Calculated properties

InGa3Se4 (space group P3m1) (under biaxial strain of -1.5% in the (0001) plane, other dimensions fixed) was studied in SevenNet-l3i5+D3(BJ) (machine-learned potential), where its lowest zone-center optical phonon frequency (negative if imaginary) equals 18.29 1/cm.
Within r²SCAN, In6PAs5 (space group Cm) ((100) biaxial strain, ε = -3%) is found to have an E_strained − E_unstrained of 13.70 meV/atom and a ⟨σ_∥⟩ (tension positive) of -2.693 GPa.
ScBP2 (space group Amm2) (lattice parameters set to ScBAs2 values) was studied in PBE, where its calculated band gap equals 0.00 eV.
Within PBE, KAgO (space group I4/mmm) is found to have an average volume per atom of 23.1 Å^3/atom. As measured, it has a volume of 22.40 Å³/atom (diffraction).
Within HSE06@PBE, Ge2SeTe (space group Cm) (shear strain of +2.4% between the [100] and [010] directions) (remark: doubtful: a label or description may not fit the structure that was computed) is found to have a calculated minimum direct energy gap of 0.945 eV.
Co2NiSi6 (space group I4/mmm) (uniaxial [100] strain of +1%) was studied in MACE-MPA-0 (machine-learned potential), where its average volume per atom equals 13.1 Å^3/atom.
HfZr2CrF12 (space group R-3m) ((0001) biaxial strain, ε = +3.6%) was studied in PBEsol, where its maximum local spin moment equals 3.993 μB, its E_strained − E_unstrained equals 7.509 meV/atom and its ⟨σ_∥⟩ (tension positive) equals 1.196 GPa.
Within PBE, SnGe3 (space group P-4m2) (+2% biaxial strain in the (100) plane) is found to have a lowest zone-center optical phonon frequency (negative if imaginary) of 61.98 1/cm.
V4S7Se (space group R3m) was studied in SevenNet-l3i5 (machine-learned potential), where its enthalpy of formation equals -0.77 eV per atom.
Within PBEsol, MnFe2Ni9 (space group P-3m1) (uniaxial [11-20] strain of +1.5%) is found to have a unit-cell parameter a of 4.940 Å, a c lattice constant of 6.041 Å, a theoretical density of 8.945 g/cm3, a mean nearest-neighbor separation of 2.460 Å, a shortest Ni nearest-neighbour distance of 2.457 Å and a longest Ni–neighbour distance in the first coordination sphere of 2.525 Å.
MoCuCo2 (space group P4/mmm) was studied in PBEsol, where its lowest zone-center optical phonon frequency (negative if imaginary) equals 152.9 1/cm.
Within PBEsol, GeSi5N8 (space group R-3m) (remark: without LO-TO splitting) is found to have a maximum zone-center phonon frequency (no LO-TO splitting) of 927 1/cm.
LiAg3Pd2H4 (space group Amm2) was studied in r²SCAN, where its longest Pd–neighbour distance in the first coordination sphere equals 1.702 Å.
Within PBE+U, CuCrV3O10 (space group C2/m) is found to have a maximum local spin moment of 2.460 μB.
Within PET-OMat-S (machine-learned potential), Ge3Si2C3 (space group P3m1) is found to have an average volume per atom of 13.9 Å^3/atom.
Hf5NbN6 (space group P-3m1) (-0.5% biaxial strain in the (0001) plane) was studied in LDA, where its D(E) averaged from about 0.4 eV below to about 0.4 eV above E_F equals 0.302 states/eV per atom, its E_strained − E_unstrained equals 0.828 meV/atom and its ⟨σ_∥⟩ (tension positive) equals -2.522 GPa.
open-framework Si (Si24) ((001) biaxial strain, ε = -0.75%) was studied in PBE, where its E_strained − E_unstrained equals 1.475 meV/atom and its ⟨σ_∥⟩ (tension positive) equals -1.426 GPa.
Within PBEsol, Mg2Cd3Zn3O8 (space group P3m1) (-1.2% biaxial strain in the (11-20) plane) (remark: doubtful: the gap is so narrow that the bands may be inverted) is found to have an effective mass of electrons of 0.13 mₑ.
Within PBEsol, ScBiO2Te (space group I4mm) (under biaxial strain of -3% in the (110) plane, other dimensions fixed) is found to have an E_strained − E_unstrained of 22.95 meV/atom and a ⟨σ_∥⟩ (tension positive) of -7.128 GPa.
Within PBEsol, SnSi3C4 (space group P-43m) is found to have an effective mass of electrons of 0.52 mₑ.
Within LDA, 6H-CdI2 (space group P-3m1) is found to have an enthalpy of formation of -1.12 eV per atom. Experimentally, CdI2 (phase not stated) has a formation enthalpy of -0.7058 eV/atom (from solid iodine).
CrVO4-type PVO4 (uniaxial [100] strain of -1.2%) was studied in PBEsol0 (remark: not the ground state), where its maximum local spin moment equals 1.534 μB. Experimentally, unstrained PVO4 (Cmcm) has an ordered moment of 0.8 μB (for V, 2 K, neutron powder diffraction).
Within PBE+D3, SnSi4C2Ge3 (space group Cm) ((001) biaxial strain, ε = +2%) is found to have a D(E) averaged from about 0.2 eV below to about 0.2 eV above E_F of 0.049 states/eV per atom.
Co2Pd (space group P-3m1) ((0001) biaxial strain, ε = -3%) was studied in PBEsol, where its out-of-plane strain ε_⊥ for the (0001) orientation equals 2.043 %.
Within PBE, SnGe5Si2 (space group R3m) ((0001) biaxial strain, ε = +0.75%) is found to have an out-of-plane strain ε_⊥ for the (0001) orientation of -0.320 %.
Al3NAsSb (space group P3m1) was studied in PBEsol (remark: doubtful: the cell is unstable against strain in DFT), where its elastic tensor component C44 equals 22.19 GPa, its polycrystalline Poisson's ratio ν (Hill average) equals 0.353, its theoretical Vickers hardness (H_v, empirical model) equals 3.304 GPa, its polycrystalline longitudinal sound velocity equals 4.867 km/s, its aggregate shear-wave velocity V_S equals 2.318 km/s and its Debye temperature derived from elastic moduli equals 286.8 K.
MnCoPdNi (space group Pmm2) ((001) biaxial strain, ε = -2%) was studied in LDA (remark: doubtful), where its E_strained − E_unstrained equals 10.56 meV/atom and its ⟨σ_∥⟩ (tension positive) equals -7.140 GPa.
Within LDA, HfTiMo2Si4 (space group Pm) is found to have a calculated band gap of 0.00 eV.
Within PET-OMAD-S (machine-learned potential), Re3MoO12 (space group Im-3m) is found to have a B_0 of 240 GPa.
Within rev-vdW-DF2, SnPtSe4 (space group P2/m) is found to have a D(E) averaged from about 0.2 eV below to about 0.2 eV above E_F of 0.094 states/eV per atom.
Within PBEsol, perovskite KZnF3 (uniaxial [001] strain of -2%) is found to have a theoretical density of 4.047 g/cm3, a mean nearest-neighbor separation of 2.182 Å, a shortest F nearest-neighbour distance of 1.989 Å, a longest F–neighbour distance in the first coordination sphere of 2.041 Å and a mean transverse normal strain of 0.571 %. Measurements on unstrained KZnF3 (cubic perovskite, Pm-3m) find a density of 4.024 g/cm³ (295 K, X-ray density).
MgZnO2 (space group P3m1) (under biaxial strain of +3% in the (11-20) plane, other dimensions fixed) was studied in PBEsol, where its low-frequency dielectric constant equals 8.5.